DFT results

At the LDA level, fluorite-type PtGa2 ((001) biaxial strain, ε = -0.8%) shows a volume of 17 Å^3/atom. As measured, unstrained PtGa2 (Fm-3m) has a volume of 17.21 Å³/atom (diffraction). According to r²SCAN, HfMoTi2O8 (Pmmm, #47) has an E_form of -3.1 eV atom⁻¹. According to r²SCAN, coesite (SiO2) ((001) biaxial strain, ε = +0.75%) has a calculated min. direct gap of 6.611 eV. Measurements on unstrained SiO2 (P42/mnm) find an optical gap of 8.75 eV (single crystal, 290 K, optical absorption threshold). According to LDA, δ-TiN has a C44 of 178.2 GPa, a ν_H of 0.230, a polycrystalline longitudinal sound velocity of 10.43 km/s, a S-wave velocity of the polycrystalline material of 6.177 km/s and an elastic-constant Debye temperature T_D of 974.2 K. Experimentally, it has a C44 of 163 GPa (cubic), a Poisson's ratio of 0.25, a longitudinal speed of sound of 9.4 km/s (Brillouin scattering), a transverse speed of sound of 5.72 km/s (Brillouin scattering) and a Debye temperature of 650 K. According to GGA-PBE, Hf3TiO8 (P-4m2) has a calculated bandgap energy of 2.3 eV. According to GGA-PBE, rock-salt ScAs has a volume of 21 Å^3/atom. Experiment gives ScAs (Fm-3m) a volume of 20.39 Å³/atom (diffraction). According to r²SCAN+rVV10, a 2D form of SnSe (at the lattice parameters of GeSe) has an IP of 4.3 eV. At the GGA-PBEsol level, ordered Ge0.5Si2.5N4 (Pm, #6) ((010) biaxial strain, ε = -3%) shows an average electron effective mass of 0.50 m_0. According to r²SCAN, Sc4In3YN8 (Pm) (-1.6% biaxial strain in the (001) plane) has a unit cell dimension a of 5.583 angstrom, a unit-cell edge length b of 3.226 angstrom, a length of lattice vector c of 10.85 angstrom, a volumetric mass density of 6.252 g cm⁻³, a mean NN distance of 2.262 angstrom and a distance from indium to the closest atom in its first coordination shell of 2.265 angstrom. According to SevenNet-l3i5+D3(BJ) (machine-learned potential), MgCdGe2O6 (R3, #146) has a C44 of 52.55 GPa, a ν_H of 0.312, a polycrystalline longitudinal sound velocity of 6.590 km/s, a S-wave velocity of the polycrystalline material of 3.447 km/s and an elastic-constant Debye temperature T_D of 521.0 K. According to PBE+D3(BJ), MoReS2Se2 (P-6m2, #187) has a unit cell dimension a of 3.258 angstrom, a length of lattice vector c of 12.17 angstrom, a volumetric mass density of 7.487 g cm⁻³ and a mean NN distance of 2.457 angstrom. At the GGA-PBE level, ordered Ta0.5Nb0.5Co2 (P-3m1, #164) ((0001) biaxial strain, ε = -1%) shows a net magnetization of 0.2 Bohr magnetons per atom. According to PW91, VCr2AlO6 (R3, #146) (remark: not the ground state) has a net magnetization of 0.8 Bohr magnetons per atom. According to GFN1-xTB (tight binding), ordered Sn0.5Ge0.3Si0.2 (Cm, #8) ((001) biaxial strain, ε = +1%) has a volume of 28 Å^3/atom. At the GGA-PBE level, tetragonal WO3 (P4/ncc, #130) shows an E_form of -2.1 eV atom⁻¹. In the lab, WO3 (P21/c) shows a formation enthalpy of -842.5 kJ/mol (298 K, Kubaschewski thermochemical tables). According to GGA-PBEsol, In2Ga2SbBi3 (Pm, #6) ((001) biaxial strain, ε = -1.2%) has a distance from gallium to the furthest atom in its first coordination sphere of 2.998 angstrom and a strain perpendicular to the (001) plane of 1.805 %.